Calculations on trigonal CdHgMg2Se4 (P3m1) with PBEsol+D3 yield a volume of 27 Å³ per atom.
Calculations on rhombohedral AgF6V (R-3) with WC yield a formation energy of -2.4 eV per atom.
Calculations on tetragonal Fe2InSi (P4/mmm) (spins antiparallel between neighbouring (110) planes) with DFT-r2SCAN yield a volume of 14 Å³ per atom.
With DFT-HSE06, we obtain for monoclinic Cd3Mg2SeTe4 (Cm) a calculated band gap of 2.0 eV.
With TPSS, we obtain for rhombohedral F6FeNi (R-3) a density of states within about 0.2 eV of the Fermi level of 0.199 states/eV per atom, a spin polarisation near the Fermi level of 99.71 % and a largest spin moment on one atom of 3.780 μB.
Calculations on cubic Au3V (Pm-3m) (lattice fixed to that of VPt3) with PBEsol+DMFT yield a largest lasting moment of a d shell in the paramagnet of 3.196 μB and a largest instantaneous moment of a d shell of 3.400 μB.
Calculations on tetragonal ordered Ta0.125Nb0.875 (I4/mmm) with PET-MAD-S 1.6 (machine-learned potential) yield a formation energy of 0.0 eV per atom.
Calculations on tetragonal In8O8STe3 (P4/mmm) with DFT-r2SCAN yield a density of states within about 0.4 eV of the Fermi level of 0.191 states/eV per atom.
Calculations on orthorhombic Be4CdS3Te2 (Imm2) ([001]–[100] shear strain: +3.38%) with HLE16 (remark: doubtful) yield an electron effective mass of 0.95 electron masses.
Calculations on orthorhombic BrCr2ITe2 (Pmm2) (spin-restricted) with r2SCAN+rVV10 yield a density of states within about 0.4 eV of the Fermi level of 1.454 states/eV per atom and an energy relative to the ferromagnetic start of 2209 meV per Cr atom.
Calculations on monoclinic C6Cr3Ti2W (C2/m) (uniaxially strained by -4.5% along [010]) with BEEF-vdW yield a density of states within about 0.4 eV of the Fermi level of 0.555 states/eV per atom, a spin polarisation near the Fermi level of 31.37 % and a largest spin moment on one atom of 1.556 μB.
With DFT-r2SCAN, we obtain for tetragonal GeTiW (P4/nmm) a density of states within about 0.2 eV of the Fermi level of 0.705 states/eV per atom.
Calculations on tetragonal Ge2Se2TiZr (P4mm) with DFT-PBEsol yield an elastic constant C44 of 77.95 GPa, a Poisson's ratio (Hill average) of 0.227, a longitudinal speed of sound in a polycrystal of 5.681 km/s, a transverse speed of sound in a polycrystal of 3.374 km/s and an elastic Debye temperature of 427.4 K.
With PBEsol+SOC, we obtain for orthorhombic RhC4N2H4Br2 (Cmmm) a density of states within about 0.4 eV of the Fermi level of 0.164 states/eV per atom, a largest spin moment on one atom of 0.585 μB and a largest orbital moment on one atom, in size of 0.028 μB.
Calculations on Sr2Ag2CoO2Se2 (I4/mmm) with DFT-HSE06 yield a calculated band gap of 0.0 eV.
With PET-MAD-S 1.6 (machine-learned potential), we obtain for orthorhombic AuPd2Sn (Pmmm) a lowest optical phonon at the zone centre (negative if imaginary) of 43.37 cm⁻¹.
With MACE-MPA-0 (machine-learned potential), we obtain for trigonal Ba3CoLa6Ru2 (P-31m) a lowest optical phonon at the zone centre (negative if imaginary) of 11.71 cm⁻¹.
With Stillinger-Weber (force field), we obtain for ZnS (P63mc) (at 7.5 GPa) a volume of 19 Å³ per atom. In the lab, ZnS (16-layer polytype, P63mc) at ambient pressure shows a volume of 19.78 Å³/atom (diffraction).
With SevenNet-0 (machine-learned potential), we obtain for hexagonal Cu2MgY (P63/mmc) (pressure: 20 GPa) a volume of 16 Å³ per atom.
With DSH, we obtain for C12H16CdN2O8 (C2/m) (at 3 GPa) a calculated band gap of 6.2 eV.
Calculations on monoclinic C5H4Br2OS2 (C2/c) (pressure: 4 GPa) with vdW-DF-cx yield a calculated band gap of 2.1 eV.
Calculations on MnNi2 (C2/m) with DFT-PBEsol yield a density of 8.661 g/cm³, a mean distance to the nearest neighbour of 2.444 Å, a lattice constant a of 8.058 Å, a lattice constant b of 3.498 Å, a lattice constant c of 4.986 Å and a β of the conventional cell of 109.9 °.
Calculations on CsCl-type iron monosilicide with DFT (LDA) yield an energy relative to the P213 structure of 8.53 meV/atom.
With r2SCAN+rVV10+SOC, we obtain for orthorhombic Ag2IrMo2Pt3 (Pmm2) (uniaxially strained by -1% along [001]) a density of states within about 0.2 eV of the Fermi level of 0.866 states/eV per atom.
Calculations on triclinic GaLi7 (P-1) with DFT-r2SCAN yield a bulk modulus of 19 GPa.
With TM, we obtain for cubic Ga4V (Im-3m) (lattice fixed to that of MnGa4) a magnetic moment of 0.1 μB per atom.
With DFT-r2SCAN, we obtain for orthorhombic MgS4Ta2 (Imm2) a formation energy of -1.3 eV per atom.
Calculations on monoclinic C5FeO5 (C2/c) with DD-r2SCANH yield a calculated band gap of 6.8 eV.
With DFT (LDA), we obtain for orthorhombic InOPZn (Pmc21) (uniaxially strained by -2.25% along [100]) a density of states within about 0.2 eV of the Fermi level of 0.103 states/eV per atom.
Calculations on monoclinic SnTe6VZr (Cm) with r2SCAN+rVV10 yield a magnetic moment of 0.2 μB per atom.
With DFT-PBEsol, we obtain for orthorhombic ordered Ta0.5Nb0.5W3 (Amm2) (remark: doubtful: it relaxed to a cell whose proportions differ from the given one's by over 8%) a formation energy of -0.1 eV per atom.
With DFT-PBEsol, we obtain for monoclinic AgAlO8SSe (C2/m) (C2/m-ordered, unlike-pair fraction 0%) an energy relative to the Cm order of 2.482 meV/atom.